First-principles data

| Compound | Symmetry | Case | Functional | Calculated smallest direct gap [eV] | measured |
|---|---|---|---|---|---|
| WO₃ | P4/nmm | +1.5% uniaxial deformation along [001] | HSE06@PBE | 2.214 | unstrained WO3 (P21/c): smallest direct gap = 3.5 eV (direct optical gap, photoelectrochemical) |
| Hf₃SnO₈ | P-43m | - | r2SCAN meta-GGA | 4.748 | - |
| CsCl-type NaBr | Pm-3m | - | GW (G₀W₀@PBE) | 5.962 | NaBr (Fm-3m): optical gap = 6.7 eV (lowest absorption peak) |
| KScHf₂O₆ | Amm2 | - | r²SCAN0 | 6.641 | - |
| Zn₃S₂Se | P3m1 | +2% (0001) biaxial strain, out-of-plane dimension fixed | GGA-PBEsol | 1.337 | - |
| 6H-ZnSe | - | +1.5% uniaxial deformation along [1-100] | HSE06+D3(BJ) | 2.478 | unstrained ZnSe (F-43m): band gap = 2.7 eV (bulk) |
| ordered Sn₀.₅Ge₂Si₀.₅N₄ | Pm | -2.4% [100] uniaxial strain, lateral dimensions fixed | HSE06@PBE | 3.490 | - |
| ordered InTe₀.₅Se₀.₅ | - | two-dimensional structure, +1% in-plane biaxial strain | HSE06 hybrid DFT | 2.008 | - |
| chalcopyrite CuGaSe2 | I-42d | at 2 GPa | HSE06 hybrid DFT | 1.423 | CuGaSe2 (chalcopyrite, I-42d) at ambient pressure: band gap = 1.68 eV (300 K) |
| K₄ZnP₂ | R-3m | under biaxial strain of +0.5% in the (0001) plane | HSE06@PBE | 1.742 | - |
| wurtzite CuCl | P6₃mc | - | revPBE | 0.970 | CuCl (F-43m): band gap = 3.4 eV |
| HfSiO₄ | Cmmm | 1.5 GPa | PBE0@PBE | 4.516 | - |